First-principles data

Within PET-OMat-S (machine-learned potential), WCo2 (Immm) is found to have a formation energy of 0.04 eV/atom. Within MS2, LaBiO4 (#15) (remark: doubtful: it includes the strain energy of another functional's geometry) is found to have a formation energy of -2.15 eV/atom. Sn3Zn2SeSTe3 (#8) was studied in r2SCAN meta-GGA, where its formation energy equals -0.38 eV/atom. NaFe2BiO6 (#146) was studied in DFT-LDA (remark: doubtful: it includes the strain energy of another functional's geometry), where its formation energy equals -1.48 eV/atom. Cs4Cu3Ag (#25) was studied in DFT (PBEsol), where its formation energy equals 0.32 eV/atom. Sc6Sn2C (#225) was studied in mBEEF, where its formation energy equals -0.65 eV/atom. In4NP2As (#8) was studied in DFT-LDA (remark: doubtful: it includes the strain energy of another functional's geometry), where its formation energy equals -0.11 eV/atom. MoNiAl2 (P4/mmm) was studied in SevenNet-l3i5 (machine-learned potential) (remark: doubtful: it relaxed to a cell whose proportions differ from the given one's by over 8%), where its formation energy equals -0.35 eV/atom. Experimentally, Zr2Co (I4/mcm) has a formation enthalpy of -79.3 kJ/mol (by direct synthesis calorimetry). Within HSE06 hybrid DFT, Zr2Co (#140) is found to have a formation energy of -0.04 eV/atom. Within r2SCAN+D3(BJ)+SOC, CuScCl4 (#82) is found to have a formation energy of -1.75 eV/atom. NbNiCuAl (#187) was studied in SevenNet-l3i5 (machine-learned potential), where its formation energy equals -0.29 eV/atom. Cu2SnO3 (#44) was studied in r2SCAN meta-GGA, where its formation energy equals -0.85 eV/atom. Mg5SSe4 (I4/mmm) was studied in HSE06 hybrid DFT, where its formation energy equals -1.43 eV/atom. Pb2FeNbO6 (#123) was studied in r2SCAN+rVV10, where its formation energy equals -1.99 eV/atom. Within DFT-LDA, Sc2ZrPdCu2Al3 (Amm2) (remark: doubtful: it includes the strain energy of another functional's geometry) is found to have a formation energy of -0.59 eV/atom. TaW2Ru (#216) was studied in vdW-DF, where its formation energy equals -0.05 eV/atom. Ba2SrAu3O6 (#12) was studied in DFT-LDA, where its formation energy equals -1.63 eV/atom. Within DFT-LDA, SnHgS2 (#156) (remark: doubtful: it includes the strain energy of another functional's geometry) is found to have a formation energy of -0.24 eV/atom. CrFe2Pd2 (I4/mmm) was studied in DFT (PBEsol) (remark: doubtful), where its formation energy equals 0.06 eV/atom. ZrGe2 (zirconium digermanide) (#70) was studied in DFT (PBEsol), where its formation energy equals -0.65 eV/atom. Cs2NaGaI4 (P2/m) was studied in HSE06 hybrid DFT, where its formation energy equals -1.31 eV/atom. When MgTi2O5 (Cmcm) is measured, the formation enthalpy is -2509.3 kJ/mol (298 K, solution calorimetry). Within SevenNet-0+D3(BJ) (machine-learned potential), pseudobrookite magnesium dititanate is found to have a formation energy of -3.07 eV/atom. In experiments on SrO2 (I4/mmm), the formation enthalpy is -651 kJ/mol. Within RPA@r2SCAN, SrO2 (Immm) is found to have a formation energy of -2.15 eV/atom. Ti2MoS4Se2 (#187) was studied in rVV10, where its formation energy equals -1.05 eV/atom.